Calculated properties

According to PBEsol, the (112̄0) facet of CoPtNi [P3m1] (5.2 Å thick film) has a surface energy of 2.4 J/m2. At the PBE level, the (101̄0) facet of Al₂GaB₃N₃P₃ [P31m] (4.8 Å thick film) shows an ionization energy of 5.4 eV. According to LDA, a neutral N vacancy defect (Vac_{N}) (site 1 of 8) in GeSi₂N₄ [Pm] (simulation box of 28 atoms) (remark: doubtful: the moment doesn't fit the electron count, so bands are partly filled on this k-mesh) has a net spin moment of the cell of 0.592 μB and a largest spin moment on one atom of 0.097 μB. At the PBEsol level, NaBiSn₂O₆ [R3] shows an elastic Debye temperature of 419.2 K. At the PBE level, Si₄Ge₃C [P3m1] (remark: doubtful: it includes the strain energy of another functional's geometry) shows an energy of mixing from SiC and SiGe in the P63mc structure of 334.6 meV/atom. At the WC level, neutral antisite Hf on the Nb sublattice (Hf_{Nb}) in Hf₃NbN₄ [Pm3̄m] (simulation box of 32 atoms) (remark: doubtful) shows a density of states within about 0.4 eV of the Fermi level of 0.350 states/eV per atom. According to PET-OMat-S (machine-learned potential), SrEuSi₂Ge₂ [Imm2] has a volume of 23 Å³/atom. According to r2SCAN, α-lithium gallium oxide has a calculated widest gap near the Fermi level of 4.859 eV and a calculated gap between filled and empty levels of 4.859 eV. In the lab, LiGaO2 (orthorhombic, Pna21) shows a band gap of 5.6 eV. According to r2SCAN, B19 MoIr [Pmma] has a lattice constant a of 4.437 Å, a lattice constant b of 2.762 Å, a lattice constant c of 4.828 Å, a density of 16.18 g/cm³, a mean distance to the nearest neighbour of 2.717 Å and a shortest distance between two atoms of 2.717 Å. Measurements on MoIr (Pmma) find a = 4.429, b = 2.752, c = 4.804 Å (polycrystal, X-ray powder diffraction, on the paper's own axes). At the r²SCAN+D3(BJ) level, SnSi₂GeO₈ [P1] shows a mean electron effective mass of 0.61 m_e. At the PBE level, Sc₂TaNbO₈ [P2] shows a mean electronic relative permittivity of 5.246 and a long-wavelength refractive index (mean over directions) of 2.290. At the PBE+D3(BJ) level, a neutral interstitial H atom (Hᵢ) in Sb₂SSeI₂ [Pmn2₁] (24 atoms per supercell, pure elements as reference) shows a formation energy of 1.2 eV. According to PBEsol, a film with its surfaces parallel to the (100) planes of CaPd₂As₂ (~9 Å thick, indexed on the ordered crystal's axes) has a work function of 4.2 eV. According to PBE+D3(BJ), a nanosheet of antimony tritelluride [Pnma] (2-layer slab) has an electron affinity of 4.1 eV. At the rev-vdW-DF2 level, a nanosheet of LiSbO₂ [P4mm] (2-layer slab) shows an electron affinity of 3.6 eV. According to PBE, the (010) facet of Al₃P₂As [Imm2] (17.8 Å thick film) has an electron affinity of 4.5 eV.